Computed values

TiNbNi₂Cu in Ama2, #40; PBEsol; density of states N(E) averaged over approximately E_F ± 0.4 eV 0.866 states/eV per atom
KLiAgF₆ in P3̄1c, #163; PET-MAD-S 1.6 (machine-learned potential); softest optical mode frequency at q = 0 (negative if unstable) -168.8 cm^-1
Rb₃NiO₂ in P4₂/mnm, #136; TASK; maximum local spin moment 0.918 μB
InB2Al4N7 in R3m; PBEsol; cell volume per atom 9.8 A^3/atom
Co₅Pb in Cmmm, #65, ferromagnetic; PBEsol; unit cell dimension a 3.681 Å; b lattice parameter 10.93 Å; lattice parameter c 3.650 Å; density 11.35 g/cm3; ⟨d_NN⟩ 2.437 Å
KVS2O8 in C2/m; LDA+U+SOC; maximum local spin moment 1.867 μB; magnitude of the largest atomic orbital magnetic moment 0.131 μB
Ba₂BiPbS₆ in P4/mmm, #123; PBEsol; power reflection coefficient at 589 nm 23.86 %; refractive index at 589 nm 2.449; 589 nm extinction coefficient 0.985; refractive index at 193 nm 1.341; 193 nm extinction coefficient 1.397
Sn5STe4 in R3m; HSEsol; calculated E_gap 0.00 eV
Sn₂C₇Si in Cm, #8; PBEsol; E_f 0.90 eV atom⁻¹
Mo₂VTe₆ in C2/m, #12; SevenNet-l3i5 (machine-learned potential) (remark: doubtful: it includes the strain energy of another functional's geometry); E_f -0.27 eV atom⁻¹
AgAlGeS4 in P1; r2SCAN; electron band mass 1.50 mₑ
Ag₂AlO₄ in I4₁/a, #88; rMS-RPBEl (remark: doubtful: the average over energy may be far from the value at the Fermi level itself, and can even change the other way); density of states N(E) averaged over approximately E_F ± 0.4 eV 0.505 states/eV per atom
Tl₂SbBi in P4̄m2, #115; r2SCAN; Debye temperature (elastic) 124.9 K
ordered Ge₂.₅Si₂.₅C₂ in R3m, #160; rMS-RPBEl; density of states N(E) averaged over approximately E_F ± 0.4 eV 0.149 states/eV per atom
CrPd₁₂Zn₃ in P4/mmm, #123; PET-OMat-S (machine-learned potential); cell volume per atom 14.9 A^3/atom
Mg₆Rh₂Pt in P3̄m1, #164; r2SCAN; calculated E_gap 0.00 eV
Ga₂B₃N₅ in Cm, #8, under biaxial strain of -0.75% in the (010) plane; PBEsol (remark: doubtful); hole effective mass (harmonic mean over directions) 0.650 mₑ
tetragonal SrCuO₂, ε_[001] = +1.5%, uniaxial; r2SCAN; cell volume per atom 13.3 A^3/atom
tetragonal perovskite KMnF₃ in I4/mcm, #140, ε_[001] = -1.5%, uniaxial; PBEsol (remark: not the ground state); maximum local spin moment 4.561 μB; magnetocrystalline anisotropy energy (MAE, easy axis positive) 0.001 meV per atom; E_MCA/V (easy axis positive) 0.011 MJ/m³; orbital magnetic moment of the most magnetic element 0.000 μB; strain energy 1.088 meV per atom; uniaxial normal stress (compression negative) -1.466 GPa [expt.: unstrained KMnF3 (Pnma): ordered moment = 4.8 μB (for Mn, 10 K, neutron powder diffraction)]
Cu₂MnCl₄ in I4̄, #82; TASK; calculated E_gap 2.60 eV
BaAg2ZnSb in Imm2; HSE06; E_f -0.38 eV atom⁻¹
Mg₂RuH₆ in Fm3̄m, #225, ε_[111] = +1%, uniaxial; PBEsol (remark: doubtful: two programs disagree under PBEsol); hole effective mass (harmonic mean over directions) 8.208 mₑ
ordered CeCoSi₀.₅Ge₀.₅H in P4mm, #99; SCAN+rVV10; density of states N(E) averaged over approximately E_F ± 0.2 eV 0.776 states/eV per atom
ordered In₀.₂₅Ga₀.₇₅As₀.₇₅Sb₀.₂₅ in P3m1, #156; PET-MAD-S 1.6 (machine-learned potential); cell volume per atom 25.8 A^3/atom